DFT results

| Crystal | Symmetry | System | Functional | Volume [Å³ per atom] | lab value |
|---|---|---|---|---|---|
| TiB4O8 | No. 62 | - | hybrid DFT (HSE06) | 8 | - |
| Ru3S5F2 | No. 14 | - | r2SCAN+rVV10 | 15 | - |
| CoAgSnGe2 | No. 4 | - | DFT (r2SCAN) | 20 | - |
| Ba5Mn2Cu2Al2As6Te2 | No. 119 | - | DFT (r2SCAN) | 26 | - |
| YCu2O4 | No. 15 | - | DFT (r2SCAN) | 11 | - |
| FeCuC | No. 12 | - | DFT (r2SCAN) | 11 | - |
| Ti2CO2 | C2/m | - | r2SCAN+rVV10 | 10 | - |
| Y2Pt3Si | No. 8 | - | DFT (r2SCAN) | 19 | - |
| MnO | P63/mmc | - | r2SCAN+U | 13 | MnO (Fm-3m): volume 10.97 Å³/atom (diffraction) |
| Si10B11 | No. 2 | without spin polarization | DFT (r2SCAN) | 13 | - |
| W6Ge | P4/mmm | - | DFT (r2SCAN) | 16 | - |
| CuMg3SbF5 | P21 | - | r2SCAN+rVV10 | 13 | - |